DFT results

Calculations on rutile-phase TiO₂ containing 2 Al in place of Ti and 1 vacant O site per 16 formula units (lowest arrangement found, (101) film at 0% biaxial strain, space group Fmm2, the ideal rutile cell's axes) with r2SCAN+rVV10 (remark: not checked against measurements; functionals give different space groups; for one orientation of the dopants) yield a unit cell parameter a of 4.569 Å, a cell parameter along the b axis of 4.568 Å, a lattice constant c of 2.941 Å, a V_cell/Z of 30.68 Å^3 and a max(abs(α − 90°), abs(β − 90°), abs(γ − 90°)) of 1.1 °.
With r2SCAN+rVV10, we obtain for sphalerite-structure AlN:(Ca,Si) with 4.17 at.% Ca and 4.17 at.% Si relative to all cations (stress-free, one quasi-random Al44Ca2Si2N48 cell) (remark: not checked against measurements) an a lattice parameter of 4.391 Å.
With DFT-PBEsol, we obtain for rutile TiO2 ((111) film at -2% biaxial strain, space group Cm, the ideal rutile cell's axes a ≤ b) (remark: not checked against measurements; its symmetry isn't settled) a unit cell parameter a of 4.527 Å, a cell parameter along the b axis of 4.527 Å, a lattice constant c of 2.947 Å, a V_cell/Z of 30.18 Å^3 and a max(abs(α − 90°), abs(β − 90°), abs(γ − 90°)) of 1.3 °.
With DFT-PBEsol, we obtain for a (001)-oriented anatase TiO₂/GeO₂ superlattice (2 and 2 cation planes in turn, stress-free, space group P21/m, the ideal anatase cell's axes a ≤ b) (remark: not checked against measurements) a unit cell parameter a of 3.692 Å, a cell parameter along the b axis of 3.739 Å, a lattice constant c of 9.543 Å, a V_cell/Z of 32.93 Å^3 and a max(abs(α − 90°), abs(β − 90°), abs(γ − 90°)) of 0.9 °.
With r2SCAN+rVV10, we obtain for Pca2₁ ZrO₂ with 3.12% Ca on cation sites, compensated by vacancies on 1.56% of O sites (stress-free, one quasi-random Zr31CaO63 cell) (remark: not checked against measurements) an a lattice parameter of 5.273 Å, a unit-cell edge b of 5.065 Å and a c of 5.103 Å.
Calculations on NiNbSi (Pnma) (axes b < a < c) with DFT-r2SCAN yield a unit-cell parameter a of 6.215 Å, a unit-cell edge length b of 3.666 Å and a lattice constant c of 7.052 Å.
With r2SCAN+rVV10, we obtain for Sr and Zr co-doped wurtzite AlN (12.5% and 12.5% of cation sites, respectively) (stress-free, one quasi-random Al36Sr6Zr6N48 cell) (remark: not checked against measurements) an a lattice parameter of 3.277 Å and a c of 5.166 Å.
Calculations on wurtzite Zn0.67Mg0.33O with Be on 16.7% of the cation sites (stress-free, one quasi-random Zn24Mg16Be8O48 cell) with DFT-PBEsol (remark: not checked against measurements) yield an a lattice parameter of 3.155 Å and a c of 5.026 Å.
Calculations on polar orthorhombic Hf₀.₅Zr₀.₅O₂ containing Ge on 3.12% of cation sites and uncompensated V_O on 1.56% of O sites (stress-free, one quasi-random Zr16Hf15GeO63 cell) with DFT-PBEsol (remark: not checked against measurements) yield an a lattice parameter of 5.250 Å, a unit-cell edge b of 5.028 Å and a c of 5.068 Å.
Calculations on orthorhombic Pca2_1 Hf₀.₅Zr₀.₅O₂ with La and Y on 3.12% and 3.12% of the cation sites and compensating V_O on 1.56% of the O sites (stress-free, one quasi-random Hf15Zr15LaYO63 cell) with DFT-PBEsol (remark: not checked against measurements) yield an a lattice parameter of 5.259 Å, a unit-cell edge b of 5.051 Å and a c of 5.089 Å.
Calculations on layered hexagonal (held flat) AlN with B on 12.5% of the cation sites and Y on 12.5% of the cation sites (stress-free, one quasi-random Al36B6Y6N48 cell) with r2SCAN+rVV10 (remark: not checked against measurements) yield an a lattice parameter of 3.369 Å and a c of 4.279 Å.
Calculations on wurtzite GaN containing 16.7 at.% lutetium relative to total cations ((0001) film at +2% biaxial strain, one quasi-random Ga40Lu8N48 cell) with DFT-PBEsol (remark: not checked against measurements) yield an a lattice parameter of 3.334 Å and a c of 5.155 Å.
Calculations on wurtzite AlN containing 25 at.% dysprosium relative to total cations (stress-free, one quasi-random Al36Dy12N48 cell) with DFT-r2SCAN (remark: not checked against measurements) yield an a lattice parameter of 3.286 Å and a c of 5.146 Å.
Calculations on Sc/Nb-substituted SrTiO₃ in the perovskite structure (1 Ti-site Sc and 1 Ti-site Nb per 4 f.u.) (lowest arrangement found, stress-free, space group P1, pseudocubic axes a ≤ b ≤ c) with DFT (LDA) (remark: not checked against measurements) yield a unit cell parameter a of 3.894 Å, a cell parameter along the b axis of 3.899 Å, a lattice constant c of 3.948 Å, a V_cell/Z of 59.94 Å^3, a ⟨B–X–B⟩ angle (B = octahedral cation, X = bridging anion) of 166.3 ° and a max(abs(α − 90°), abs(β − 90°), abs(γ − 90°)) of 0.2 °.
Calculations on the anatase polymorph of TiO₂ with 2 Sc and 2 Sb incorporated substitutionally at Ti sites for every 8 formula units (lowest arrangement found, stress-free, space group P2221, the ideal anatase cell's axes a ≤ b) with r2SCAN+rVV10 (remark: not checked against measurements) yield a unit cell parameter a of 3.846 Å, a cell parameter along the b axis of 3.846 Å, a lattice constant c of 9.943 Å, a V_cell/Z of 36.76 Å^3 and a max(abs(α − 90°), abs(β − 90°), abs(γ − 90°)) of 0.1 °.
Experimentally, AgMg (Pm-3m) has a = 3.23 Å (diffraction). With RPBE, we obtain for B2 AgMg a unit-cell parameter a of 3.3802 Å.